At the DFT (PBEsol) level, MgScTi4Ni6 (I4/mmm) shows an atomic volume of 14 Å³/atom.
At the DFT (PBEsol) level, Mn3Pt5 (P2/m) (+0.5% biaxial strain in the (001) plane) shows a maximum first-shell Mn–neighbour separation r_max of 2.772 Å and a lattice strain Δd/d_0 of the (001) planes of -0.359 %.
According to mBEEF, InBiTe2 (C2/c) has a DOS within ~0.2 eV of E_F of 0.347 states/eV per atom.
At the r2SCAN meta-GGA level, MgCd2Sn2Se5 (R-3m) shows a unit cell dimension a of 4.089 Å, a unit-cell edge length c of 50.20 Å, a theoretical density of 6.039 g/cm3 and a mean NN distance of 2.875 Å.
According to DFT (PBEsol), Sc4MnPd2Zn (R-3m) has an elastic tensor component C33 of 180.0 GPa, an elastic tensor component C44 of 43.89 GPa, a ν (Hill average) of 0.325, an isotropic aggregate V_P of 5.180 km s⁻¹, a speed of sound (shear waves, polycrystal) of 2.638 km s⁻¹ and a Debye temperature from elastic constants of 343.0 K.
According to BEEF-vdW, PtBiSe (Pmn2_1) (+1.5% shear strain between [001] and [100]) has a DOS within ~0.2 eV of E_F of 0.553 states/eV per atom, a ΔE vs. the undeformed cell of 0.362 meV per atom and a tangential stress of 0.299 GPa.
At the DFT (PBEsol) level, NbNi2Al3 (P4/mmm) shows an atomic volume of 13 Å³/atom.
According to PET-OMAD-S (machine-learned potential), BaYCuTe3 (Cmcm) has an enthalpy of formation of -1.2 eV atom⁻¹.
At the r2SCAN meta-GGA level, Ir2SnPb7 (Cm) (+1% biaxial strain in the (001) plane) shows an atomic volume of 27 Å³/atom.
According to HSE06 hybrid DFT, BaPbZn2O2S2 (P3m1) has a calculated electronic band gap of 3.2 eV.
According to vdW-DF-cx, MnNi5Zn6 (Immm) has a magnetic moment per atom of 0.3 μB/atom.
At the HSEsol level, TiIr5 (F-43m) (on the lattice of TiCo5) shows a DOS within ~0.2 eV of E_F of 0.588 states/eV per atom.
According to DFT (PBEsol), NaAu3HfTe4 (P-43m) has an atomic volume of 30 Å³/atom.
At the r2SCAN meta-GGA level, Fe6CSi2 (P-62m) (spins ferromagnetic) shows an atomic volume of 10 Å³/atom.
According to HSE06 hybrid DFT, Fe2Te (Cmcm) (remark: doubtful: it includes the strain energy of another functional's geometry) has an enthalpy of formation of 0.3 eV atom⁻¹.
At the DFT (PBEsol) level, PdAu (Fd-3m) shows an enthalpy of formation of -0.1 eV atom⁻¹.
According to DFT (PBEsol), Au3AgSn3 (Cm) (-0.5% biaxial strain in the (100) plane) has a DOS within ~0.2 eV of E_F of 0.362 states/eV per atom, a ΔE vs. the undeformed cell of 0.323 meV per atom and an average of the two in-plane principal stresses (tension taken as positive) of -0.434 GPa.
At the EAM (force field) level, Fe3Co2PdNi6 (Pm) shows an atomic volume of 12 Å³/atom.
At the revTPSS level, BaGeAs2O8 (C2/m) shows a calculated electronic band gap of 3.3 eV.
At the HSE06 hybrid DFT level, NbIr2Al5 (I4/mmm) (on the lattice of NbNi2Al5) shows a calculated electronic band gap of 0.0 eV.
Experimentally, unstrained VSe (P63/mmc) has a volume of 16.59 Å³/atom (diffraction). According to DFT (PBEsol), vanadium monoselenide (P6_3/mmc) (+1.6% uniaxial strain along [1-100]) (remark: not the ground state) has an atomic volume of 17 Å³/atom.
According to revTPSS, FeSbTe (P2_1/c) has a harmonic average of the effective mass of holes over crystal directions of 0.711 m0.
According to r2SCAN meta-GGA, HfTiCSi (Pm) (+1% biaxial strain in the (100) plane) has a DOS within ~0.2 eV of E_F of 0.363 states/eV per atom, a ΔE vs. the undeformed cell of 2.904 meV per atom and an average of the two in-plane principal stresses (tension taken as positive) of 3.246 GPa.
At the r2SCAN meta-GGA level, ZnIrBr6 (P3) shows a DOS within ~0.4 eV of E_F of 0.629 states/eV per atom.
According to DFT (PBE), NbCr2Rh3 (Pmma) has a magnetic moment per atom of 0.0 μB/atom.
At the DD-r2SCANH level, MgZn2F6 (P-31m) shows a calculated direct band gap of 10.66 eV.
At the DFT (PBEsol) level, Ti4MnCo (Cmmm) shows an enthalpy of formation of -0.2 eV atom⁻¹.
According to DFT (PBEsol), Co2In3Ni2 (R3m) has a theoretical density of 8.899 g/cm3, a mean NN distance of 2.543 Å, a unit cell dimension a of 2.949 Å, a unit-cell edge length c of 43.09 Å and an average In-site bond length (12 nearest neighbors) of 2.909 Å.
At the PBEsol+DMFT level, RhFe7 (Fm-3m) (on the lattice of RhNi7) shows a largest long-lived d-shell local moment in the paramagnetic state of 1.124 Bohr magnetons, an instantaneous d-shell moment (maximum over sites) of 2.140 Bohr magnetons and a mass enhancement factor of 2.484.
According to r2SCAN meta-GGA, HfV2SiC4 (P3m1) has an atomic volume of 12 Å³/atom.
Experimentally, unstrained SrO (NaCl type, Fm-3m) has a smallest direct gap of 5.79 eV (single crystal, 2 K, direct gap at X point). According to HSE06 hybrid DFT, strontium oxide (P6_3/mmc) (+1% biaxial strain in the (11-20) plane) has a calculated direct band gap of 4.465 eV, a median ħω of optical transitions of 10.40 eV, a ΔE vs. the undeformed cell of 1.879 meV per atom and an average of the two in-plane principal stresses (tension taken as positive) of 1.933 GPa.
According to HSE06 hybrid DFT, HfZrSbAs (P-3m1) (remark: doubtful: it includes the strain energy of another functional's geometry) has an enthalpy of formation of -1.1 eV atom⁻¹.